When Ag2NiAu9 [C2/m] is calculated with MACE-MPA-0 (machine-learned potential), the lowest optical-branch frequency at the BZ center (negative for an imaginary mode) is 43.86 1/cm.
When Cu2Sr2O5 [Pbam] (+2.4% [100] uniaxial strain) is calculated with r²SCAN+SOC, the DOS within ~0.4 eV of EF is 0.465 states/eV per atom.
We ran DFT-HSE06 on Rh4CuAl5 [P4/mmm] (+1.2% biaxial strain in the (001) plane) and found that its calculated bandgap energy is 0.00 eV.
When PbTh [I4_1/amd] is calculated with PET-OMat-S (machine-learned potential), the cell volume per atom is 30.9 Å³/atom. Experimentally, it has a volume of 29.15 Å³/atom (diffraction).